First-principles data

Task: estimate the DFT (LDA) result for AlGa3N4 (space group P-43m) (on the lattice of Sc3AlN4) (remark: doubtful).
Answer: ⟨ε$_{∞}$⟩ 6.904 and isotropically averaged refractive index n(λ → ∞) 2.627

Q: What does HSE06@PBE give for silicon dioxide (SiO$_{2}$) (space group Pna2$_{1}$) (+1.2% uniaxial strain parallel to [010])?
A: The calculated band gap is 7.49 eV.
Experiment gives unstrained SiO2 (hexagonal, P3121) a band gap of 8.9 eV (direct).

Q: What does PET-OMAD-S (machine-learned potential) give for CdMg$_{2}$PI$_{2}$Cl (space group P4/mmm)?
A: The elastic stiffness coefficient c$_{44}$ is 26.83 GPa.

Q: What does DFT-PBE give for In3Ga3Al2As8 (space group P3m1) (-1.2% biaxial strain in the (0001) plane)?
A: The strain energy per atom is 3.042 meV/atom and the half-trace of the in-plane stress tensor (compression negative) is -1.561 GPa.

Q: What does DFT-PBEsol give for Pd$_{6}$Ge$_{2}$Si (space group P$\bar{6}$)?
A: The volume is 14.5 A^3/atom.

Q: What does GFN1-xTB (tight binding) give for MoWSe$_{4}$ (space group P$\bar{6}$m2) (+1.2% (0001) biaxial strain) (remark: without LO-TO splitting)?
A: The ω$_{max}$(Γ) is 300 cm⁻¹.

Task: estimate the DFT (LDA) result for YSeH (space group P$\bar{6}$m2) (+1.2% uniaxial strain parallel to [11$\bar{2}$0]) (remark: without LO-TO splitting).
Answer: ω$_{max}$(Γ) 1135 cm⁻¹

Q: What does SevenNet-l3i5 (machine-learned potential) give for Al$_{4}$Ni$_{3}$ (space group C2/m)?
A: The frequency of the lowest Γ-point optical mode (negative values denote imaginary frequencies) is 118.3 cm⁻¹.

Q: What does LDA+SOC give for Ge$_{2}$SbGaTe$_{5}$ (space group P3m1) (-0.75% (0001) biaxial strain)?
A: The calculated band gap is 0.00 eV.

Task: estimate the DFT-PBEsol result for Zn$_{2}$CdMg$_{2}$O$_{5}$ (space group R3m) (-1.5% uniaxial strain parallel to [0001]).
Answer: volume 12.6 A^3/atom

Task: estimate the LAK result for copper indium diselenide (CuInSe$_{2}$) (space group Amm2).
Answer: calculated band gap 0.00 eV
When CuInSe2 (phase not stated) is measured, the band gap is 1.04 eV (direct, p-type).

Q: What does DFT-PBEsol give for SnAg (space group P3m1)?
A: The volume is 21.4 A^3/atom.

Task: estimate the SevenNet-l3i5 (machine-learned potential) result for rock-salt magnesium sulphide (space group Fm$\bar{3}$m) (-1.5% uniaxial strain parallel to [001]).
Answer: volume 17.7 A^3/atom
Experiment gives unstrained MgS (Fm-3m) a volume of 17.61 Å³/atom (diffraction).

Task: estimate the PBE+D3(BJ) result for Ga$_{4}$In$_{4}$SSe$_{7}$ (space group Pm) (-2.4% uniaxial strain parallel to [010]).
Answer: m$_{h}$* (harmonic average over directions) 0.195 m0, strain energy per atom 3.501 meV/atom and uniaxial stress σ (positive in tension) -1.737 GPa

Task: estimate the SevenNet-l3i5 (machine-learned potential) result for InPdAu$_{2}$ (space group P3m1) (remark: without LO-TO splitting).
Answer: ω$_{max}$(Γ) 186 cm⁻¹

Q: What does PW91 give for L12 FeNi$_{3}$?
A: The net spin moment is 1.17 μ_B/atom.
When it is measured, the saturation moment per atom is 1.2 μB (Cu3Au type, 0 K, ordered state).

Q: What does PET-OMat-S (machine-learned potential) give for NbScBa$_{2}$O$_{6}$ (space group P4/mmm) (-2% (001) biaxial strain)?
A: The volume is 14.2 A^3/atom.

Task: estimate the DFT (r2SCAN) result for Ta$_{2}$AsP (space group Imm2) (-3% (001) biaxial strain).
Answer: calculated band gap 0.00 eV

Task: estimate the DFT-PBE result for 4H-ZnS (space group P63mc) (started as P63mc).
Answer: calculated band gap 2.05 eV
Experiment gives it a band gap of 3.85 eV (4H).

Task: estimate the DFT-PBEsol result for In$_{2}$Cu$_{2}$Ag$_{2}$Au$_{3}$ (space group P3m1).
Answer: volume 16.6 A^3/atom

Q: What does MACE-MPA-0 (machine-learned potential) give for Mg$_{3}$SiSe (space group P3m1) (remark: without LO-TO splitting)?
A: The ω$_{max}$(Γ) is 331 cm⁻¹.

Q: What does SCAN give for Cd$_{3}$SeTe$_{2}$ (space group P3m1)?
A: The calculated E$_{g}$^dir is 0.551 eV.

Task: estimate the DFT-PBE result for NiPdSi (space group F$\bar{4}$3m).
Answer: D(E$_{F}$) 0.606 states/eV per atom, average v$_{F}$ 6.707 10⁵ m/s, elastic stiffness coefficient c$_{11}$ 165.2 GPa, elastic stiffness coefficient c$_{12}$ 142.2 GPa and elastic stiffness coefficient c$_{44}$ -9.92 GPa

Task: estimate the DFT-PBE result for a 2D form of antimony(III) telluride (Sb$_{2}$Te$_{3}$) (biaxially strained in plane by -0.5%) (remark: without LO-TO splitting).
Answer: ω$_{max}$(Γ) 172 cm⁻¹

Task: estimate the DFT-PBEsol result for PtSnSSe$_{3}$ (space group P3m1) (remark: doubtful: it includes the strain energy of another functional's geometry).
Answer: formation enthalpy -0.39 eV per atom

Task: estimate the DFT-PBEsol result for α-Ga2O3 (space group R-3c) (-1.2% biaxial strain in the (0001) plane).
Answer: volume 9.6 A^3/atom
Experiment gives unstrained Ga2O3 (C2/m) a volume of 10.44 Å³/atom (273 K, diffraction).

Task: estimate the mBJ result for Lu$_{2}$Y$_{2}$La$_{2}$O$_{9}$ (space group P3m1) (remark: doubtful).
Answer: average electron effective mass 7.27 m0

Task: estimate the DFT-PBE result for Pt7Au (space group Fm-3m).
Answer: crystallographic density D$_{x}$ 20.50 g/cc, mean nearest-neighbour distance 2.818 Å, cell length a 7.970 Å and mean Au-site bond distance (CN = 12) 2.818 Å

Q: What does DFT-PBE give for titanium mononitride (TiN) (space group Fm$\bar{3}$m) (cell parameters taken from ZrN)?
A: The electronic density of states near the Fermi level (within about 0.2 eV) is 0.603 states/eV per atom and the average v$_{F}$ is 5.335 10⁵ m/s.

Task: estimate the DFT-PBEsol result for lanthanum lutetium oxide (LaLuO$_{3}$) (space group P3m1).
Answer: average electron effective mass 1.15 m0

Task: estimate the DFT-PBEsol result for Ni3PdGe4 (space group Pm) (+1.5% shear strain between [001] and [010]).
Answer: mean nearest-neighbour distance 2.362 Å, smallest first-neighbour distance of germanium 2.300 Å and maximum first-shell Ge–neighbour separation r$_{max}$ 2.831 Å

Q: What does DFT-PBE give for AlZr (space group R$\bar{3}$m)?
A: The electronic density of states near the Fermi level (within about 0.2 eV) is 0.878 states/eV per atom and the average v$_{F}$ is 4.041 10⁵ m/s.